Q: What does the Boltzmann equation for a metal (r²SCAN, scaled by Ziman's formula, with PBEsol's spin-orbit correction) give for CsAuZn2 (space group R3m) (spin-orbit: if heavy)?
A: The phonon-limited resistivity at 77 K from the Ziman formula (r2SCAN, including any spin-orbit correction) is 5.48 μΩ·cm.

Task: estimate the r²SCAN result for LiRh2As (space group Fm-3m, No. 225).
Answer: K_0 183 GPa

Q: What does r²SCAN+rVV10 give for molybdic oxide (space group P-62m, No. 189)?
A: The average volume per atom is 15.2 Å³ per atom.
In the lab, MoO3 (Pnma) shows a volume of 12.69 Å³/atom (diffraction).

Q: What does r²SCAN give for the (01-12) surface of Sc3AsSe2 (space group R-3m)?
A: The E_surf is 0.84 J m-2.

Q: What does AMSET without the carriers' screening of phonons (r²SCAN's bands fitted to HSE06's, with spin-orbit coupling) give for KAlSn5 (space group P1) (temperature: 900, bands: hse06, carriers: holes, doping: 19)?
A: The hole POP scattering rate at 900 K (undoped crystal) is 36.4 per ps and the AMSET-predicted Seebeck coefficient α at n_h = 10¹⁹ cm⁻³ and T = 900 K is 464 uV/K.

Task: estimate the r²SCAN result for HfZrN2 (space group P4/mmm, No. 123).
Answer: D_calc 10.46 g/cm3, signed distance to the hull of all other phases (positive above) 64 meV/atom, crystal binding energy relative to isolated atoms 7.31 eV atom⁻¹ and DOS at E_F 0.31 per eV per atom

Task: estimate the GW (G0W0@r²SCAN) result for zinc diarsenide (space group Pna2_1, No. 33) (start: r²SCAN).
Answer: calculated energy band gap 1.78 eV
Experimentally, ZnAs2 (monoclinic, P21/c) has a band gap of 1.05 eV (exciton optical spectroscopy).

Task: estimate the r²SCAN+rVV10 result for Cs4Te3S3 (space group P21/m).
Answer: K_0 15 GPa

Q: What does r²SCAN give for YbCo2Al9 (space group P6/mmm, No. 191)?
A: The average volume per atom is 16.8 Å³ per atom.

Task: estimate the r²SCAN+rVV10 result for Tl3TaS2 (space group P-6m2).
Answer: D_calc 9.88 g/cm3, signed distance to the hull of all other phases (positive above) 24 meV/atom, crystal binding energy relative to isolated atoms 4.25 eV atom⁻¹ and DOS at E_F 0.41 per eV per atom

Q: What does r²SCAN+rVV10 give for ZnSiSb2 (space group I-42d)?
A: The average volume per atom is 27.1 Å³ per atom.

Q: What does r²SCAN give for Be6SiO8 (space group P-42m, No. 111)?
A: The formation energy per atom is -2.93 eV atom⁻¹.

Task: estimate the r²SCAN result for TbAl2Ge2(01-11) (space group P-3m1, No. 164).
Answer: E_surf 0.78 J m-2

Task: estimate the r²SCAN+DMFT at 600 K, paramagnetic, with an assumed rate for phonons result for CoWN2 (space group P6_3/mmc, No. 194) (double counting: following, bands: r2scan, kelvin: 600).
Answer: DMFT-calculated specific electrical resistance at 600 K 215 μΩ·cm

Task: estimate the r²SCAN result for BaMgZnSb2 (space group P3m1).
Answer: magnetization M 0.00 Bohr magnetons per atom

Q: What does Boltzmann equation in r²SCAN+rVV10 give for KPb4LaSe6 (space group I4_1/amd, No. 141) (temperature: 300)?
A: The r2SCAN BTE lattice thermal conductivity at 300 K, averaged over x, y and z is 1.30 W m-1 K-1, the smallest eigenvalue of the κ_L tensor at 300 K (r2SCAN-BTE) is 0.97 W m-1 K-1, the lattice thermal conductivity anisotropy ratio κ_max/κ_min at 300 K (BTE, r2SCAN) is 1.52 and the r2SCAN BTE mode-averaged phonon linewidth normalized by frequency at 300 K is 7.36 %.

Task: estimate the anisotropic Eliashberg theory in r²SCAN result for La2InH (space group P4/nmm, No. 129) (spin-orbit: if heavy) (remark: relaxed again to a volume 9% larger than its try's).
Answer: anisotropic Eliashberg Tc with the r2SCAN functional (incl. SOC correction, if any) 0.0 K

Q: What does Boltzmann equation in r²SCAN give for Be2BO2(BO3) (space group Ima2, No. 46) (temperature: 300)?
A: The avg. lattice thermal conductivity (LTC) at 300 K with the r2SCAN meta-GGA is 19.1 W m-1 K-1, the smallest eigenvalue of the κ_L tensor at 300 K (r2SCAN-BTE) is 9.84 W m-1 K-1, the lattice thermal conductivity anisotropy ratio κ_max/κ_min at 300 K (BTE, r2SCAN) is 2.89, the r2SCAN BTE mode-averaged phonon linewidth normalized by frequency at 300 K is 1.51 % and the relative coherence contribution to the lattice thermal conductivity at 300 K (BTE, r2SCAN) is 2.41 %.

Task: estimate the r²SCAN result for TmY7Ac8O24 (space group P-1, No. 2).
Answer: D_calc 7.80 g/cm3 and signed distance to the hull of all other phases (positive above) 1 meV/atom

Q: What does phonons alone in r²SCAN, at 300 K give for BaAg4Zn (space group P-6m2, No. 187) (spin-orbit: if heavy)?
A: The resistivity due to electron-phonon scattering at 300 K is 14.83 μΩ·cm and the electron mean free path λ at 300 K (r2SCAN, with any SOC correction) is 10.2 nm.

Task: estimate the r²SCAN result for AcTe (space group Pm-3m, No. 221).
Answer: average volume per atom 34.1 Å³ per atom

Task: estimate the r²SCAN result for the (111) surface of Co2CdIn5 (space group Cccm).
Answer: E_surf 0.72 J m-2

Task: estimate the r²SCAN result for Ga3Al2As5(3 0 -1) (space group C2, No. 5).
Answer: E_vac − E_VBM 5.35 eV

Q: What does PBEsol give for cobalt monogermanide (space group P-62m, No. 189)?
A: The D_calc is 8.15 g/cm3, the signed distance to the hull of all other phases (positive above) is -47 meV/atom and the DOS at E_F is 0.29 per eV per atom.
When CoGe (Ni3Sn4 type, C2/m) is measured, the density is 8.24 g/cm³ (pycnometric).